Calculations on chalcopyrite AgGaS$_2$ (space group No. 122) with revPBE+D3 yield a frequency of the highest optical mode at Γ with LO–TO splitting of 393 cm-1.

With revPBE, we obtain for cotunnite-type BaH$_2$ a cell volume per atom of 19.2 Å3/atom. When BaH2 (Pnma) is measured, the volume is 18.54 Å³/atom (diffraction).

Calculations on phenacite (Be$_2$SiO$_4$) with BLYP yield an ε$_{inf}$ of 2.82.

Calculations on CrCl$_2$ (space group No. 58) with DFT-PBE yield a unit cell dimension a of 6.388 Å, a b-axis lattice constant of 7.058 Å and a lattice parameter c of 3.404 Å. When it is measured, a = 6.621, b = 5.957, c = 3.48 Å (diffraction, on the paper's own axes).

Calculations on Ni2ZrSn (space group Fm-3m) with optB86b-vdW yield a unit cell dimension a of 6.269 Å. In the lab, it shows a = 6.27 Å (MnCu2Al type (Heusler), X-ray powder diffraction).

With PBE0, we obtain for ZnMoO$_4$ (space group No. 2) a unit cell dimension a of 6.981 Å, a b-axis lattice constant of 8.386 Å, a lattice parameter c of 9.779 Å, a unit-cell parameter α of 97.21 degrees, a β angle of 106.67 degrees and a lattice angle γ of 101.93 degrees.

With LAK, we obtain for alpha-Sn a theoretical band gap of 0.00 eV. In the lab, it shows a band gap of 0.0 eV (α (gray tin), zero-gap).

Calculations on Y-124 (Ba$_2$YCu$_4$O$_8$) with r2SCAN+D3 (remark: in its own antiferromagnetic order) yield a magnetic moment of 0.00 μB/atom.

With r2SCANh, we obtain for Li$_2$In$_2$GeS$_6$ (space group No. 9) a theoretical smallest direct band-gap energy E$_g$,dir of 3.14 eV. Experimentally, Li2In2GeS6 (Cc) has a band gap of 3.45 eV (powder).

Calculations on smithsonite (ZnCO$_3$) (space group No. 167) with vdW-DF2 yield an isotropic shear modulus of 45.3 GPa, an orientation-averaged Young's modulus of 119 GPa, an orientation-averaged Poisson's ratio of 0.316, a C11 of 211 GPa, a C12 of 97.7 GPa and a C13 of 64.5 GPa.

With revPBE+D3, we obtain for Tl-2212 (Tl$_2$Ba$_2$CaCu$_2$O$_8$) a cell volume per atom of 14.9 Å3/atom. In the lab, Tl2Ba2CaCu2O8 (I4/mmm) shows a volume of 14.52 Å³/atom (diffraction).

Calculations on Cu3Au-type PdAu$_3$ with RPBE yield a cell volume per atom of 17.8 Å3/atom.